Computed values

Q: What does BEEF-vdW give for ScAlN2 (R3m) (remark: without LO-TO splitting)?
A: The highest zone-center phonon is 676 cm-1.

Task: estimate the DFT-HSE06 result for MgCuZn2O4 (Pmm2).
Answer: magnetic moment 0.12 μB/atom

When VN (Fm-3m) is measured, the shear modulus is 159 GPa (isotropic average). When VN (NaCl type, Fm-3m) is measured, the Young's modulus is 357 GPa.
Task: estimate the PET-OMAD-S (machine-learned potential) result for WC-type vanadium nitride.
Answer: shear modulus (Hill average) 258.0 GPa, Young's modulus (Hill average) 605.5 GPa, elastic constant C11 615.0 GPa, elastic constant C12 124.1 GPa, elastic constant C13 126.2 GPa and elastic constant C33 820.7 GPa

Task: estimate the DFT-r2SCAN result for HfTi3C2N2 (I4/mmm).
Answer: lattice constant a 4.389 Å, lattice constant c 8.666 Å, density 7.442 g/cm³ and mean distance to the nearest neighbour 2.158 Å

Task: estimate the SevenNet-0+D3(BJ) (machine-learned potential) result for dimagnesium carbide (Mg2C) (Fm-3m, cubic) (under biaxial strain of +1.5% in the (001) plane).
Answer: lowest optical phonon at the zone centre (negative if imaginary) 335.1 cm⁻¹

Task: estimate the DFT-PBEsol result for Al3 As1 N1 P1 (P3m1, trigonal) (under biaxial strain of -0.5% in the (11-20) plane).
Answer: lowest optical phonon at the zone centre (negative if imaginary) 73.06 cm⁻¹

Q: What does HISS give for Cl1 F3 Li2 Pd1 (Amm2, orthorhombic)?
A: The volume is 14.2 Å³/atom.

Q: What does DFT-r2SCAN give for Pt1 Zr1 (Pmma, orthorhombic)?
A: The density of states within about 0.2 eV of the Fermi level is 0.719 states/eV per atom and the mean Fermi velocity is 4.485 10⁵ m/s.

Measurements on unstrained InVO4 (Cmcm) find a highest zone-centre phonon of 918 cm⁻¹ (Raman).
Task: estimate the DFT-r2SCAN result for indium vanadate (InVO4) (I41/a, tetragonal) (at the lattice parameters of ScVO4) (remark: doubtful: two programs disagree under PBEsol; without LO-TO splitting).
Answer: highest zone-center phonon 860 cm-1

Q: What does rigid-ion Morse (force field) give for Ca3 Ge2 O8 Sr1 (Pm, monoclinic)?
A: The volume is 12.4 Å³/atom.

Q: What does DFT-r2SCAN give for Ni5 Sc1 (F-43m, cubic) (under biaxial strain of +1.6% in the (111) plane) (remark: without LO-TO splitting)?
A: The highest zone-center phonon is 389 cm-1.

Q: What does DFT-PBEsol give for CoWF6 (R-3) (on the lattice of MnWF6) (remark: doubtful)?
A: The mean distance from the Co site to its 6 nearest neighbours is 2.049 Å.

Q: What does DFT-HSE06 give for Cd3 Mg3 S4 Se2 (P4mm, tetragonal)?
A: The theoretical band gap is 1.52 eV.

Task: estimate the r2SCAN+SOC result for Cu2 Pd1 Pt5 (I4/mmm, tetragonal).
Answer: formation energy -0.11 eV/atom

Task: estimate the r2SCAN+SOC result for Ir1 Pb1 Rh1 Ti1 (I-4m2, tetragonal).
Answer: density of states within about 0.2 eV of the Fermi level 0.367 states/eV per atom and mean Fermi velocity 2.540 10⁵ m/s

Q: What does HSE06+BSE give for alpha-rubidium azide?
A: The binding energy of the lowest direct exciton is 3.158 eV.

Task: estimate the r2SCAN+rVV10 result for TiPtIn (P63/mmc).
Answer: volume 17.1 Å³/atom

Task: estimate the PBEsol+DMFT result for Ag1 Cu1 O2 (Pmmm, orthorhombic).
Answer: largest lasting moment of a d shell in the paramagnet 0.376 μB, largest instantaneous moment of a d shell 0.843 μB and mass enhancement of the quasiparticles 1.900

As measured, unstrained NbN (P-6m2) has a volume of 10.44 Å³/atom (diffraction).
Q: What does DFT (LDA) give for WC-type niobium nitride (P-6m2, hexagonal) (-1% axial strain in the [11-20] direction)?
A: The volume is 10.3 Å³/atom.

Task: estimate the DFT-r2SCAN result for F6 Ni1 Tl1 (R-3, rhombohedral).
Answer: magnetic moment 0.12 μB/atom

Q: What does DFT-HSE06 give for Ba3 Mg1 O1 (Pm-3m, cubic) (remark: without LO-TO splitting)?
A: The highest zone-center phonon is 138 cm-1.

Task: estimate the r2SCAN+D3(BJ) result for Mo1 S3 Se1 W1 (P3m1, trigonal) (+2.4% axial strain in the [0001] direction).
Answer: volume 18.9 Å³/atom

Q: What does DFT-r2SCAN give for Ir5 W1 (Cmmm, orthorhombic) (remark: without LO-TO splitting)?
A: The highest zone-center phonon is 214 cm-1.

Task: estimate the DFT-r2SCAN result for Al6GaP4As3 (R3m) (remark: without LO-TO splitting).
Answer: highest zone-center phonon 472 cm-1